Calculated properties

Task: estimate the PBEsol result for a Ga₂Al₃Sb₅(100) slab (Imm2, No. 44) (4.4 Å thick film).
Answer: ionization energy 5.0 eV

Task: estimate the r2SCAN result for a neutral Pd-site vacancy in CeMg2Si2-type BaPd₂As₂ (30-atom supercell, referenced to the pure elements).
Answer: E_form 0.8 eV

Q: What does PBEsol give for an YRu₂Si₂(100) slab (I4/mmm, No. 139) (4.1 Å thick film)?
A: The surface formation energy is 2.4 J m⁻².

Q: What does RPBE give for the (010) surface of PtCuAl (Ima2) (9.8 Å film)?
A: The DOS within ~0.2 eV of EF is 0.294 states/eV per atom.

Task: estimate the PBEsol result for the (11-20) surface of TaNbC2 (R-3m) (4.7 Å film).
Answer: E_vac − EF 4.3 eV

Task: estimate the r2SCAN+D3(BJ) result for demicheleite-(Br) (bismuth thiobromide) (remark: doubtful: it includes the strain energy of another functional's geometry).
Answer: formation energy per atom -0.8 eV/atom
In experiments on it, the formation enthalpy is -168 kJ/mol (give or take 0.02, at 298 K, from decomposition pressures).

Task: estimate the PBEsol result for a Mn substitutional on Cd in cadmium(II) sulfide (Imm2, No. 44) (-1% biaxial strain in the (110) plane, 1/16 doping).
Answer: unit-cell edge length a 4.083 Å, b-axis length 4.113 Å, length of lattice vector c 5.775 Å, average distance from the dopant site to its 4 nearest neighbors 2.380 Å and relative variation of the volume per atom -0.755 %

Task: estimate the r2SCAN result for the (110) surface of TiTaO4 (I41md) (4.8 Å film).
Answer: ionization energy 4.2 eV

Task: estimate the PBEsol result for Al₅InAs₆ (Cm, No. 8).
Answer: unit-cell edge length a 7.036 Å, b-axis length 12.19 Å, length of lattice vector c 7.037 Å, mass per unit volume 4.081 g cm⁻³, nearest-neighbor distance averaged over all atoms 2.468 Å and β (conventional cell) 109.5 degrees

Task: estimate the PET-OMat-S (machine-learned potential) result for Sn₃Ge₅Si₄C₄ (Cm, No. 8).
Answer: formation energy per atom 0.2 eV/atom

Task: estimate the rVV10 result for a 2D form of titanium disulphide (P6₃/mmc, No. 194) (2-layer slab).
Answer: computed band gap 0.4 eV
In experiments on TiS2 (P-3m1), the band gap is 1.0 eV (film, 1 layer, ARPES).

Q: What does WC give for a neutral Ar interstitial in wurtzite mercury(II) sulfide (in the sulfur-rich limit, using a cell of 36 atoms) (remark: doubtful: it includes the strain energy of another functional's geometry)?
A: The E_form is 2.2 eV.

Q: What does HSE06+D3(BJ) give for a Bi₃SbSeTe₅(010) slab (Cm, No. 8) (8.6 Å thick film)?
A: The computed band gap is 1.5 eV.

Q: What does mBJ give for ScInAlN₃ (P3m1, No. 156)?
A: The computed widest DOS gap near the Fermi level EF is 2.630 eV and the computed occupied-unoccupied gap is 2.630 eV.

Task: estimate the PBE result for the (10-10) surface of MoRe (R-3m) (4.0 Å film).
Answer: DOS within ~0.2 eV of EF 1.290 states/eV per atom

Task: estimate the PBE result for a CdZnSe₂(11-20) slab (P3m1, No. 156) (10.3 Å thick film) (remark: doubtful: it includes the strain energy of another functional's geometry).
Answer: surface formation energy 0.3 J m⁻²

Task: estimate the optB88-vdW result for a Ga₂AlAs₃(010) slab (Imm2, No. 44) (6.1 Å thick film).
Answer: electron affinity 4.9 eV

Task: estimate the RPBE result for the (001) surface of PtPdGeSi (P21/m) (18.2 Å film).
Answer: DOS within ~0.2 eV of EF 0.285 states/eV per atom

Task: estimate the PW91 result for a thin film exposing the (0001) face of Mn₃Ir (with a thickness of about 8 Å).
Answer: DOS within ~0.2 eV of EF 1.198 states/eV per atom

Task: estimate the SCAN result for Bi₄O₄TeSe (Cmmm, No. 65) (remark: doubtful: it includes the strain energy of another functional's geometry).
Answer: mixing energy relative to Bi₂O₂Se and Bi₂O₂Te in the I4/mmm structure 7.676 meV atom⁻¹

Q: What does PBE give for a neutral Au-on-Co antisite in AuCoAs2 (P-3m1) (36-atom cell)?
A: The DOS within ~0.4 eV of EF is 0.633 states/eV per atom.

Q: What does r2SCAN+D3(BJ) give for an As substitutional on Se in 1T-titanium(IV) selenide (substituted fraction x = 1/18)?
A: The unit-cell edge length a is 3.538 Å, the length of lattice vector c is 5.952 Å, the average distance from the dopant site to its 3 nearest neighbors is 2.529 Å and the relative variation of the volume per atom is -1.332 %.

Task: estimate the PET-OMat-S (machine-learned potential) result for the (110) surface of Fe2Ni (Cmme) (3.5 Å film) (remark: doubtful: the cell's symmetry or starting geometry may have kept it from a lower structure).
Answer: surface formation energy 2.4 J m⁻²

Q: What does PBEsol give for a Ta₄InTe₄Se₄(001) slab (F-43m, No. 216) (16.5 Å thick film)?
A: The E_vac − EF is 4.7 eV.

Q: What does SevenNet-l3i5 (machine-learned potential) give for a neutral Ti-on-Ga antisite in Hf3Ti2Ga3 (P63/mcm) (32-atom cell, from the pure elements)?
A: The E_form is 1.5 eV.

Task: estimate the PBEsol result for a neutral N-site vacancy (site 3 of 4) in GeSi₂N₄ (P2₁/m, No. 11) (28 atoms per supercell) (remark: doubtful).
Answer: net spin magnetisation per cell 0.499 μB and largest local spin magnetic moment μ_spin 0.090 μB

Q: What does PET-OMAD-S (machine-learned potential) give for Pd₄TeSe₇ (P3m1, No. 156)?
A: The shear modulus (VRH average) is 21.11 GPa, the Hill-averaged Young's modulus is 57.65 GPa, the highest Gamma-point phonon wavenumber of the calculated cell is 221.3 cm-1, the mixing energy relative to PdTe₂ and PdSe₂ in the P-3m1 structure is 2.489 meV atom⁻¹, the Poisson's ratio νH in the Hill approximation is 0.365 and the longitudinal sound velocity vl (polycrystalline) is 3.576 km/s.

Q: What does PBE give for a hafnium zirconate(010) slab (P2₁/m, No. 11) (5.4 Å thick film)?
A: The electron affinity is 2.8 eV.

Q: What does LDA give for the (10-10) surface of wurtzite InSb (P63mc) (16.2 Å film) (remark: doubtful: it includes the strain energy of another functional's geometry)?
A: The surface formation energy is 0.4 J m⁻².

Q: What does HSE06@PBE give for a Zn₃O₂S(100) slab (Imm2, No. 44) (5.2 Å thick film)?
A: The computed lowest direct band-gap energy E_dir is 3.413 eV.

Task: estimate the LDA result for Mg₂GeSiN₄ (Pc, No. 7).
Answer: computed widest DOS gap near the Fermi level EF 3.236 eV and computed occupied-unoccupied gap 3.236 eV

Task: estimate the HSE06 result for Ta substituting for Zr in ZrSiC2 (P63mc) (1 in 8).
Answer: computed widest DOS gap near the Fermi level EF 0.944 eV and computed occupied-unoccupied gap 0.000 eV